Computed values

We ran r²SCAN on AuNaTe₂ (space group C2/m) and found that its volume is 32 Å³ per atom.

We ran HSE06 on 3R-CuGaO₂ (under +2.25% shear between [11̄00] and [0001]) and found that its calculated lowest direct band-gap energy E_dir is 3.791 eV, its strain energy Es is 0.496 meV atom⁻¹ and its shear stress is 0.624 GPa. In the lab, unstrained CuGaO2 (Pna21) shows a band gap of 1.47 eV (powder, diffuse reflectance absorption edge).

When C₃Lu₂Mo₂ (space group C2/m) (ε_biax = +1.5% in the (001) plane) is calculated with PBEsol, the calculated band gap Eg is 0.0 eV.

When BiCu₃ (space group Pmmn) (at the lattice parameters of Cu₃Sn) is calculated with r²SCAN, the density of electronic states g(E) within roughly 0.2 eV on either side of the Fermi level is 0.262 states/eV per atom.

We ran HSE06@PBE on Pb2BiTaO6 (space group C2/m) (-3% biaxial strain in the (100) plane) and found that its calculated band gap Eg is 2.8 eV.

When CdPb₄S₃Se₂ (space group R3m) (ε_biax = -0.75% in the (112̄0) plane) is calculated with SevenNet-l3i5 (machine-learned potential), the strain energy Es is 0.629 meV atom⁻¹ and the ⟨σ∥⟩ (tension positive) is -0.509 GPa.

We ran PET-OMat-S (machine-learned potential) on Fe3Co6Ni2Pd4 (space group P1) and found that its lowest optical-branch frequency at the BZ center (negative for an imaginary mode) is 43.56 1/cm.

When ScMnSi (space group Pnma) (on the lattice of ScMnGe) is calculated with MVS, the density of electronic states g(E) within roughly 0.4 eV on either side of the Fermi level is 0.662 states/eV per atom and the largest single-site spin moment (m_max) is 3.432 Bohr magnetons.

We ran LDA on Ge₅S₆ (space group R3̄m) (remark: doubtful: it includes the strain energy of another functional's geometry) and found that its ΔEf is -0.4 eV atom⁻¹.

When FeNi₃ (space group P6₃/mmc) is calculated with r2SCAN-L, the total magnetic moment per atom is 1.2 μB per atom. When FeNi3 (Cu3Au type, Pm-3m) is measured, the saturation moment per atom is 1.2 μB (ordered, approximate).

When B₂Ga₂N₅Y (space group R3m) is calculated with r²SCAN, the effective mass of electrons is 0.36 m_e.

When AuGa₂NiZn₄ (space group P4/mmm) is calculated with SevenNet-l3i5 (machine-learned potential), the lowest optical-branch frequency at the BZ center (negative for an imaginary mode) is -54.96 1/cm.

We ran r²SCAN on GeTiO3 (space group Amm2) and found that its ΔEf is -2.4 eV atom⁻¹.

We ran AM05 on CuIn₄Ni₂ (space group R3̄m) and found that its density of electronic states g(E) within roughly 0.2 eV on either side of the Fermi level is 0.532 states/eV per atom.

When Se₅Sn₆Te (space group P3̄m1) is calculated with vdW-DF-cx (remark: doubtful: it includes the strain energy of another functional's geometry), the ΔEf is -0.5 eV atom⁻¹.

We ran r²SCAN on TiNb6 (space group I4/mmm) and found that its volume is 18 Å³ per atom.